compound & space group & experiment & method & E$_{f}$ [eV per atom] \\
\hline
BaAu$_{2}$Cd$_{3}$ & C2/m, #12 & - & DFT-r2SCAN & -0.46 \\
RbGeIO$_{6}$ & P312, #149 & - & r2SCAN+rVV10 & -1.21 \\
LaZnPO & P4/nmm & - & DFT-HSE06 & -2.01 \\
CdZnTeSe & R3m & - & DFT-r2SCAN & -0.68 \\
yttrium disulfide (YS$_{2}$) & P2$_{1}$/c, #14 & - & DFT-HSE06 & -1.92 \\
monoclinic Dy2O3 & C2/m & Dy2O3 (Ia-3): formation enthalpy -1864 kJ/mol (powder, 298 K, solution calorimetry) & DFT-r2SCAN & -3.88 \\
ordered InAs$_{0.25}$P$_{0.75}$ & Amm2, #38 & - & DFT-r2SCAN & -0.38 \\
GaTiTaO6 & P42nm & - & DFT-r2SCAN & -2.88 \\
Al$_{4}$SnO$_{8}$ & C2/m, #12 & - & DFT-r2SCAN & -2.95 \\
HfRhGe & Pnma, #62 & - & DFT-r2SCAN & -0.95 \\
LiSmSe2 & R-3m, #166 & - & DFT-r2SCAN & -1.94 \\
BaNiAl4 & Cmcm & - & DFT-r2SCAN & -0.26 \\
trimanganese tetroxide (Mn$_{3}$O$_{4}$) & I4$_{1}$/amd, #141 & formation enthalpy -1387 kJ/mol (298 K) & DFT-r2SCAN & -2.08 \\
B33 ZrPd & - & ZrPd (Cm): formation enthalpy -122.6 kJ/mol (high-temperature mixing calorimetry at 1400 K) & optB86b-vdW & -0.67 \\
MnFe$_{6}$Si & Cmmm, #65 & - & DFT-r2SCAN & -0.05 \\
sinoite (disilicon dinitride oxide) & - & formation enthalpy -888 kJ/mol (powder, 298.15 K, Knudsen-cell mass spectrometry) & DFT-HSE06 & -1.74 \\
Ca2LaTaO6 & Pc & - & DFT-HSE06 & -3.26 \\
La2Pd4GaGe3 & P-4m2 & - & DFT-r2SCAN & -0.90 \\
LiBiSn$_{3}$Te$_{5}$ & R3m, #160 & - & DFT-HSE06 & -0.39 \\
indium(II) selenide (InSe) & I4/mmm, #139 & InSe (R3m): formation enthalpy -118 kJ/mol (at 298 K) & HSE06+D3 & -0.58 \\
La$_{3}$BiSe$_{6}$ & Cmc2$_{1}$, #36 & - & DFT-r2SCAN & -1.83 \\
Nb2O3 & C2/c & - & r2SCANh & -2.56 \\
Ni$_{3}$PdSi$_{4}$ & P2$_{1}$/m, #11 & - & DFT-r2SCAN & -0.46 \\
BaFe4Sb12 & Im-3 & - & DFT-r2SCAN & -0.12 \\
ceria (cerium(IV) oxide) & Fm$\bar{3}$m, #225 & formation enthalpy -1088.7 kJ/mol, or -3.7612 eV/atom (cerianite, 298.15 K) & DFT-r2SCAN & -3.72 \\
Co$_{21}$Ga$_{2}$B$_{6}$ & Fm$\bar{3}$m, #225 & - & revTPSS & -0.23 \\
CaAl2SnAs4 & I-42m & - & r2SCAN+rVV10 & -0.52 \\
sodium hexafluoroscandate (Na$_{3}$ScF$_{6}$) & P2$_{1}$/c, #14 & - & DFT-r2SCAN & -3.54 \\
In$_{3}$AsP$_{2}$ & Imm2, #44 & - & r2SCAN+rVV10 & -0.35 \\
ZnAl$_{2}$SnP$_{4}$ & I$\bar{4}$2m, #121 & - & DFT-r2SCAN & -0.51 \\
Al5As3S3 & Pmm2 & - & r2SCAN+rVV10 & -0.87 \\
ScTe & P63/mmc & - & DFT-r2SCAN & -1.32 \\